| Crystal | Symmetry | System | Theory | Remark | Result | measured |
|---|---|---|---|---|---|---|
| MgPd5Cd2 | I4/mmm | - | PET-MAD-S 1.6 (machine-learned potential) | - | elastic constant C44 74.58 GPa; Poisson's ratio from the Hill-averaged bulk and shear moduli 0.354; polycrystalline P-wave velocity 4.138 km s⁻¹; v_t (polycrystal) 1.966 km s⁻¹; Debye temperature from elastic constants 260.7 K | - |
| LuSe | #194 | - | MACE-MPA-0 (machine-learned potential) | - | average volume per atom 23.0 Å3/atom | LuSe (Fm-3m): volume 21.67 Å³/atom (diffraction) |
| PtPd2Zn6 | #12 | -1.5% (001) biaxial strain | HSE06 hybrid DFT | - | mean density of states in a window of roughly ±0.2 eV centred on E_F 0.218 states/eV per atom; E_strained − E_unstrained 2.433 meV per atom; ⟨σ_∥⟩ (tension positive) -1.217 GPa | - |
| Ti5Ir3 | #229 | - | r2SCAN meta-GGA | - | incompressibility 210 GPa | - |
| Sr2In6Ge | P-3m1 | - | DFT-LDA | - | enthalpy of formation -0.35 eV per atom | - |
| In6P4AsSb | #156 | - | mBEEF | - | average volume per atom 27.6 Å3/atom | - |
| DyCuNiGe2 | #119 | - | DFT (PBEsol) | - | net magnetization 0.95 μB/atom | - |
| Ni3Cd | #139 | - | BEEF-vdW | - | mean density of states in a window of roughly ±0.2 eV centred on E_F 1.042 states/eV per atom; spin polarization near the Fermi level -56.28 %; maximum local spin moment 0.354 μ_B | - |
| BeZnTe2 | P-4m2 | -0.75% biaxial strain in the (001) plane | DFT (PBEsol) | without LO-TO splitting | highest optical phonon frequency at Γ 478 cm-1 | - |
| Ni2GeS4 | #227 | -1.5% (001) biaxial strain | PET-OMat-S (machine-learned potential) | - | E_strained − E_unstrained 1.454 meV per atom; ⟨σ_∥⟩ (tension positive) -0.698 GPa | - |
| Mg3SnSe2Te2 | #160 | +1.2% (11-20) biaxial strain | DFT (PBEsol) | doubtful: the gap is so narrow that the bands may be inverted | m_h* (harmonic average over directions) 0.483 m_0 | - |
| SrZrSb2 | #166 | - | r2SCAN meta-GGA | - | average volume per atom 30.5 Å3/atom | - |